Simulation summary

Compound & Space group & Method & Remark & Result & experiment \\
\hline
Ti3CN2 & P-3m1 & PET-OMAD-S (machine-learned potential) & - & volume per atom 9.5 Å³ per atom & - \\
Y$_{3}$CoAl$_{3}$Si$_{2}$ & P$\bar{6}$2m, #189 & DFT (r2SCAN) & - & volume per atom 18.8 Å³ per atom & - \\
Zr$_{5}$MoC$_{2}$N$_{4}$ & P$\bar{6}$m2, #187 & DFT (r2SCAN) & - & volume per atom 12.0 Å³ per atom & - \\
Pd$_{2}$In & Fd$\bar{3}$m, #227 & hybrid DFT (HSE06) & doubtful: it includes the strain energy of another functional's geometry & formation energy from the elements -0.34 eV per atom & Pd2In (Pnma): formation enthalpy = -181.2 kJ/mol, or -0.6261 eV/atom (powder, 320 K, liquid-tin solution calorimetry) \\